Calculated properties

At the r²SCAN+D3(BJ) level, Ga6PAs5 [Cm] (-1.5% biaxial strain in the (001) plane) shows a hole mass (harmonic mean over directions) of 0.135 m_e.
At the HSE06@PBE level, Al₇Te₁₀ [R32] ((10-10)-plane biaxial strain: +1%, cell clamped out of plane) shows a calculated smallest direct gap of 2.219 eV.
According to PBE+D3(BJ), HfZrS₄ [P-3m1] (pressure: 1 GPa) has a volume of 21.1 Å³/atom.
According to LAK, Ba3Ti2SnO9 [Cmmm] (at 10 GPa) has a volume of 12.9 Å³/atom.
At the DFT (LDA) level, In₃PAs₂ [P3m1] shows a volume of 26.7 Å³/atom.
According to DFT-PBE, CsCl-type ruthenium monosilicide has a density of 8.472 g/cm³, a mean distance to the nearest neighbour of 2.543 Å, a lattice constant a of 2.936 Å and a mean distance from the Si site to its 8 nearest neighbours of 2.543 Å. Experimentally, it has a density of 8.5 g/cm³ (β, B2) and a = 2.9 Å (α, CsCl type).
According to DFT-PBEsol, SnSi7C5Ge3 [Pm] (+1.5% biaxial strain in the (010) plane) has a volume of 14.0 Å³/atom.
At the MACE-MPA-0 (machine-learned potential) level, PbLa2TiO6 [R-3] shows a volume of 15.3 Å³/atom.
At the PBE+D3(BJ) level, HfSeTe [P-3m1] shows a volume of 26.6 Å³/atom.
At the MACE-MPA-0 (machine-learned potential) level, TiGe [F-43m] (remark: without LO-TO splitting) shows a top optical phonon of 227 cm-1.
At the MACE-MPA-0 (machine-learned potential) level, Ti₂SnGeO₈ [Cmm2] shows an energy of formation of -2.45 eV/atom.
At the DFT (LDA) level, CsGa₇ [R-3m] (-1% axial strain in the [0001] direction) shows a density of states within about 0.4 eV of the Fermi level of 0.183 states/eV per atom, an energy relative to the unstrained cell of 0.641 meV/atom and a uniaxial stress, positive in tension of -0.969 GPa.
At the DFT-PBE level, In₃GaSb₄ [P-43m] (remark: doubtful) shows a shear modulus (Hill average) of 14.86 GPa, a Young's modulus (Hill average) of 39.49 GPa, an elastic constant C11 of 53.63 GPa, an elastic constant C12 of 30.84 GPa, an elastic constant C44 of 17.74 GPa and a Poisson's ratio (Hill average) of 0.329.
At the DFT-r2SCAN level, Th₂CeO₆ [Immm] (+1.6% strain along the [001] axis, no transverse cell relaxation) shows a mean distance to the nearest neighbour of 2.401 Å, a shortest distance from Ce to its first shell of neighbours of 2.392 Å and a longest distance from Ce to its first shell of neighbours of 2.401 Å.
According to PW91, TiZn [P-6m2] (remark: doubtful: it includes the strain energy of another functional's geometry) has an energy relative to the CsCl type structure of 170.3 meV/atom.
At the MACE-MPA-0 (machine-learned potential) level, Rh3Pd2Ni2 [R3m] (remark: without LO-TO splitting) shows a top optical phonon of 240 cm-1.
According to DFT-PBEsol, TiNbN₂ [P4/mmm] (lattice parameters set to HfNbN₂ values) has a density of states within about 0.2 eV of the Fermi level of 0.521 states/eV per atom and a mean Fermi velocity of 7.150 10⁵ m/s.
According to MACE-MPA-0 (machine-learned potential), In₅PAs₂Sb₂ [R3m] ((0001) biaxial strain, ε = -1%) has an energy relative to the unstrained cell of 1.824 meV/atom and a mean in-plane stress, positive in tension of -0.935 GPa.
According to HSE06@PBE, NaLaZr₂O₆ [Imm2] (+2% strain along the [010] axis, no transverse cell relaxation) has a calculated smallest direct gap of 5.851 eV.
At the DFT-PBEsol level, TiSi₂O₆ [C222] ((001) biaxial strain, ε = +0.75%) (remark: without LO-TO splitting) shows a top optical phonon of 1140 cm-1.
At the r²SCAN+D3(BJ) level, SrCa₂F₆ [I4/mmm] ((001) biaxial strain, ε = -1%) shows a volume of 14.0 Å³/atom.
At the DFT-r2SCAN level, chalcopyrite CuGaS2 [I-42d] (+1.2% biaxial strain in the (100) plane) shows a volume of 18.8 Å³/atom. In experiments on unstrained CuGaS2 (I-42d), the volume is 18.72 Å³/atom (diffraction).
According to DFT-HSE06, a free-standing 2D crystal of lead(II) oxide (uniaxial Δa/a_0 = +2%, with a the shortest lattice vector) has an electron affinity of 1.73 eV.
According to LAK, SrCuMnAs2 [I-4m2] (remark: doubtful: it includes the strain energy of another functional's geometry) has an energy of formation of -0.67 eV/atom.